Computed values

[HISS] trigonal ZnVSrF6(11-20) surface in P312, 10.8 Å film: valence band maximum below the vacuum level = 5.78 eV
[DFT-HSE06] orthorhombic SnCu2S3(0 1 0) surface in Fdd2, 11.4 Å film: valence band maximum below the vacuum level = 5.54 eV; vs experimental value: SnCu2S3 (Cc): ionisation energy 5.18 eV (powder, photoemission yield spectroscopy)
[HISS+SOC] CsRb4I5 in Immm, (001) surface, 13.0 Å film: valence band maximum below the vacuum level = 5.87 eV
[HSE12] AsSeCl in C2/m, sheet, 1 layer: valence band maximum below the vacuum level = 6.63 eV
[HSE12s] trigonal TiLiRb2Cl6(10-10) surface in P-3m1, 6.0 Å film: valence band maximum below the vacuum level = 5.85 eV
[rVV10] orthorhombic HRhS2 in Pmn2_1, two-dimensional (2D) nanosheet, 1 layer: valence band maximum below the vacuum level = 5.62 eV
[revTPSS] Sc2Se3 in P21/m, (100) surface, 13.0 Å film: valence band maximum below the vacuum level = 6.58 eV
[DFT-r2SCAN] monoclinic WSb2S(1 1 0) surface in C2/m, 12.5 Å film: valence band maximum below the vacuum level = 4.61 eV